triclinic C14H14I2N2OZn (P-1, No. 2) by DFT (LDA) (remark: doubtful) → conduction-band effective mass 5.72 m0
RbErS2 (R-3m), at 6 GPa by DFT (r2SCAN) → volume 24.3 A^3/atom [expt.: RbErS2 (R-3m) at ambient pressure: volume 26.67 Å³/atom (293 K, diffraction)]
GeO2 (Pbca) by DD-r²SCANH → computed direct gap Eg,dir 5.131 eV [expt.: GeO2 (rutile, P42/mnm): band gap 4.68 eV]
orthorhombic Al3B4P5As2 (Imm2, No. 44), +1.5% biaxial strain in (010), no Poisson relaxation by hybrid DFT (HSE06) → computed direct gap Eg,dir 0.807 eV
TaW2ReS8 (Cm), +1% uniaxial strain along [001] by rev-vdW-DF2 → DOS near EF (about ±0.4 eV) 0.373 states/eV per atom, elastic strain energy 1.014 meV atom⁻¹, σ (uniaxial, tension positive) 1.907 GPa
ZnRh7 (Fm-3m) by DFT (r2SCAN) → theoretical density 11.93 g/cm³, mean nearest-neighbour distance 2.684 Å, a-axis length 7.590 Å, mean bond length between the Zn site and its 12 nearest neighbours 2.684 Å
tetragonal Ni8Cd (I4/mmm, No. 139) by DFT-PBEsol → enthalpy of formation 0.07 eV/atom
C4H11NO2S (Pmn21), +1.12% shear strain between [100] and [001] by G0W0+BSE → EB of the lowest-lying direct exciton 1.671 eV, lowest bright exciton energy 8.003 eV, real part of the complex refractive index at 589 nm with excitonic effects 1.603
orthorhombic Zr2Cr2CN3 (Imm2, No. 44), at the lattice parameters of Zr2Mo2CN3 by PBEsol+DMFT → computed band-gap energy 0.00 eV
Ba4CoNi3Ga8 (Cm) by r²SCAN+rVV10 → enthalpy of formation -0.42 eV/atom
h-BN (P63/mmc), -3% biaxial strain in the (0001) plane by rev-vdW-DF2 → volume 8.4 A^3/atom [expt.: unstrained BN (P63/mmc): volume 9.04 Å³/atom (diffraction)]
ScGa5B2N8 (P3m1), on the lattice of ScAl5B2N8 by DFT (LDA) → computed band-gap energy 2.02 eV
LaZrAgN (Cmcm), -2% biaxial strain in the (100) plane by DFT (r2SCAN) → volume 19.2 A^3/atom
monoclinic Cd4AtI7 (Cm, No. 8) by DFT (LDA) → volume 34.6 A^3/atom
monoclinic PbSnCdSe3 (P2_1/m, No. 11) by hybrid DFT (HSE06) → volume 30.7 A^3/atom
monoclinic C18H10Cl2N2O4 (P2_1/c, No. 14) by rVV10 → softest optical mode frequency at q = 0 (negative if unstable) 26.29 cm⁻¹
orthorhombic thallium lead trichloride (TlPbCl3) (Pnma, No. 62), at the lattice parameters of TlPbBr3 by LAK (remark: doubtful: a control may not isolate what it is meant to, or may not be quite as described) → computed band-gap energy 3.64 eV
orthorhombic V4Pd (Fmmm, No. 69), external pressure of 12 GPa by hybrid DFT (HSE06) → volume 12.7 A^3/atom
Ni2C (P42/mnm) by DFT (r2SCAN) → volume 9.5 A^3/atom
hexagonal PbCdSe2 (P6_3mc, No. 186), -3% uniaxial strain parallel to [11-20] by DFT (r2SCAN) → a-axis length 4.269 Å, c 15.69 Å, theoretical density 6.560 g/cm³, mean nearest-neighbour distance 2.714 Å, min. Cd–1NN distance 2.661 Å, longest Cd–X distance (X = first-shell neighbor) 2.673 Å
tetragonal LuZrInAl (P4mm, No. 99), at the lattice parameters of HfZrInAl by hybrid DFT (HSE06) → DOS near EF (about ±0.2 eV) 0.615 states/eV per atom, mean carrier speed at the Fermi energy 4.092 10⁵ m/s
monoclinic ZrTa3Pt2Ge4 (Cm, No. 8), +1% uniaxial strain parallel to [001] by DFT-PBEsol → volume 16.6 A^3/atom
MnTcF6 (Fm-3m), spins alternating (111) planes by DFT-PBEsol (remark: doubtful: a missing or small moment may come from starting with too little spin, or none) → DOS near EF (about ±0.4 eV) 1.052 states/eV per atom, energy difference ΔE with respect to the ferromagnetically initialised state 1193 meV per Mn atom
HfBi (P63/mmc) by OFR2 → DOS near EF (about ±0.2 eV) 0.513 states/eV per atom
BiTaSe4 (Pnna) by DFT (r2SCAN) (remark: doubtful: it includes the strain energy of another functional's geometry) → enthalpy of formation -0.45 eV/atom
2H-WSe2 (P63/mmc), +1.12% shear strain between [1-100] and [11-20] by hybrid DFT (HSE06) → median of the energy distribution of optical transitions 4.926 eV
Mn3FePd4 (P4/mmm) by DFT-PBEsol (remark: not the ground state) → VRH shear modulus G 64.45 GPa, Young's modulus (Voigt–Reuss–Hill average) 170.9 GPa, elastic constant C11 249.9 GPa, elastic constant C12 78.51 GPa, elastic constant C13 152.1 GPa, elastic constant C33 215.8 GPa
FeCo8 (I4/mmm), -1% uniaxial strain along [110] by PBEsol+DMFT → computed band-gap energy 0.00 eV
tetragonal BaSr2AlO4F (I4/mcm, No. 140) by SevenNet-l3i5 (machine-learned potential) → volume 15.3 A^3/atom
orthorhombic CuPtNi2Al2 (Amm2, No. 38), -0.8% uniaxial strain parallel to [001] by DFT (LDA) → DOS near EF (about ±0.2 eV) 0.436 states/eV per atom
monoclinic TlInSn2Bi2 (Pc, No. 7) by hybrid DFT (HSE06) (remark: doubtful: it includes the strain energy of another functional's geometry) → ΔE relative to the Pm configuration -0.661 meV atom⁻¹
monoclinic Ag2SiS3 (P2_1/c, No. 14), (001) in-plane biaxial strain of +3% by DFT-PBEsol → conduction-band effective mass 0.22 m0